A15 V3Sn [Pm-3n] by BEEF-vdW => volume 15 Å³/atom; vs lab value: volume = 15.23 Å³/atom (diffraction)
C19H14F6N2 [P-1] by rVV10 (remark: doubtful: the cell isn't fully relaxed) => volume 10 Å³/atom; vs lab value: volume = 10.38 Å³/atom (90 K, diffraction)